DFT results

Formula	Symmetry	System	Theory	Remark	Result	experiment
Fe3Co2	Fmmm	-	DFT-PBEsol	-	spin polarization ratio near the Fermi energy -35.37 %; highest spin moment of any atom 2.381 Bohr magnetons	-
cubic MnFePt6	#225	-	DFT (LDA)	not the ground state; doubtful	spin polarization ratio near the Fermi energy -8.42 %	-
C15b HfNi5	-	uniaxially strained by +3% along [110]	DFT-PBE	doubtful	spin polarization ratio near the Fermi energy -17.10 %; highest spin moment of any atom 0.203 Bohr magnetons	-
cubic MnZn	#221	+1% biaxial strain parallel to (110)	DFT-PBEsol	doubtful	spin polarization ratio near the Fermi energy -42.11 %	-
cubic CoTi	#221	-	DFT-PBE	doubtful	spin polarization ratio near the Fermi energy 47.31 %	-
orthorhombic Hf3V2N5	#71	-	DFT-PBEsol	doubtful	spin polarization ratio near the Fermi energy 8.84 %; highest spin moment of any atom 0.229 Bohr magnetons	-
VSn2S6	P-3m1	at 2 GPa	DFT (LDA)	-	spin polarization ratio near the Fermi energy 74.26 %; highest spin moment of any atom 1.367 Bohr magnetons	-
orthorhombic HfVTi2O8	#35	-	DFT-PBEsol	doubtful	spin polarization ratio near the Fermi energy 93.22 %	-
tetragonal Pb2FeN2	#139	-	rev-vdW-DF2	doubtful	spin polarization ratio near the Fermi energy -11.58 %	-
monoclinic HfVO4	#14	ε = +1.6% along [010], all other strain components zero	DFT-PBEsol	doubtful: the average over energy may be far from the value at the Fermi level itself, and can even change the other way	spin polarization ratio near the Fermi energy 96.13 %	-
hexagonal PrRu3C2	#191	-	DFT-PBE	-	spin polarization ratio near the Fermi energy 78.45 %; highest spin moment of any atom 1.863 Bohr magnetons	-
tetragonal Ti4Cu5Ni	#123	-	DFT-PBEsol	-	spin polarization ratio near the Fermi energy 9.76 %	-
hexagonal RuAg	#187	-	DFT-PBE	-	spin polarization ratio near the Fermi energy 7.25 %	-
monoclinic Co2InSb	#4	-	DFT-PBEsol	-	spin polarization ratio near the Fermi energy -49.42 %; highest spin moment of any atom 0.798 Bohr magnetons	-
MnFeNi6	P4/mmm	+3% uniaxial strain along [001]	DFT (LDA)	-	spin polarization ratio near the Fermi energy -13.22 %; highest spin moment of any atom 2.972 Bohr magnetons; total energy per atom referenced to zero strain 5.565 meV atom⁻¹; σ (uniaxial, tension positive) 5.939 GPa	-
cubic VAl3N	#221	-	DFT-PBE	-	spin polarization ratio near the Fermi energy -88.24 %; highest spin moment of any atom 0.858 Bohr magnetons	-
trigonal EuSnN2	#156	+0.8% biaxial strain parallel to (0001)	DFT-PBE	doubtful	spin polarization ratio near the Fermi energy 88.38 %	-
rhombohedral LaBiRu2O6	#155	at a pressure of 7.5 GPa	DFT-PBEsol	-	spin polarization ratio near the Fermi energy -59.90 %; highest spin moment of any atom 0.561 Bohr magnetons	-
hexagonal MnSe	#194	-	DFT-PBEsol	not the ground state; doubtful	spin polarization ratio near the Fermi energy -3.76 %	-
Fe3RhN	Pm-3m	-	DFT (LDA)	-	spin polarization ratio near the Fermi energy 1.51 %; Voigt–Reuss–Hill shear modulus 111.4 GPa; E_VRH 283.5 GPa; single-crystal elastic constant C11 359.1 GPa; single-crystal elastic constant C12 131.5 GPa; single-crystal elastic constant C44 109.9 GPa	-
CrCoBr4	Cmmm	-	DFT-PBEsol	-	spin polarization ratio near the Fermi energy 99.98 %; highest spin moment of any atom 3.112 Bohr magnetons	-
tetragonal PbRu2SnO6	#123	-	BLYP	-	spin polarization ratio near the Fermi energy -8.03 %	-
orthorhombic CePtSi2	#63	-1% biaxial strain parallel to (100)	DFT-PBE	-	spin polarization ratio near the Fermi energy 48.49 %; highest spin moment of any atom 0.292 Bohr magnetons; total energy per atom referenced to zero strain 2.621 meV atom⁻¹; mean in-plane stress σ∥ (positive = tensile) -2.308 GPa	unstrained CePtSi2 (CeNiGe2-type orthorhombic, Cmcm): ordered moment = 0.45 μB (powder, for Ce, 0.3 K, neutron diffraction)
monoclinic VRu2NiSi4	#6	constrained to the HfRu2NiSi4 lattice	DFT-PBEsol	-	spin polarization ratio near the Fermi energy 29.11 %; highest spin moment of any atom 0.848 Bohr magnetons	-
VS2	-	freestanding sheet, uniaxial ΔL/L0 = +3% along the in-plane direction orthogonal to a shortest lattice vector	DFT-PBEsol	-	spin polarization ratio near the Fermi energy -15.83 %; highest spin moment of any atom 0.718 Bohr magnetons; total energy per atom referenced to zero strain 7.282 meV atom⁻¹; uniaxial stress (tension positive) 2.806 N/m	-
tetragonal Sr2RuTiO6	#123	at a pressure of 8 GPa	DFT (r2SCAN)	doubtful	spin polarization ratio near the Fermi energy -81.74 %; highest spin moment of any atom 1.409 Bohr magnetons	-
orthorhombic TaCoIr	#74	-	vdW-DF-cx	doubtful: the smearing may have much effect on the result	spin polarization ratio near the Fermi energy -1.55 %; highest spin moment of any atom 0.082 Bohr magnetons	-
magnetite (Fe3O4)	#227	-	DFT-PBEsol	-	spin polarization ratio near the Fermi energy -75.21 %; highest spin moment of any atom 3.356 Bohr magnetons	ordered moment = 3.6 μB (single crystal, for Fe, 298 K, B (octahedral) site, possibly 1.2% Ti, room temperature uncertain)
tetragonal SrRu2GeO6	#123	at a pressure of 2 GPa	DFT (r2SCAN)	-	spin polarization ratio near the Fermi energy -60.85 %	-
VO2	-	freestanding sheet	DFT (r2SCAN)	-	spin polarization ratio near the Fermi energy 100 %	-
tetragonal SrCaRu2O6	#121	-2.4% biaxial strain parallel to (001)	DFT (r2SCAN)	-	spin polarization ratio near the Fermi energy -92.52 %; highest spin moment of any atom 1.426 Bohr magnetons; total energy per atom referenced to zero strain 15.01 meV atom⁻¹; mean in-plane stress σ∥ (positive = tensile) -8.280 GPa	-
cubic NiIr	#227	-	DFT-PBE	-	spin polarization ratio near the Fermi energy -23.82 %; highest spin moment of any atom 0.676 Bohr magnetons	-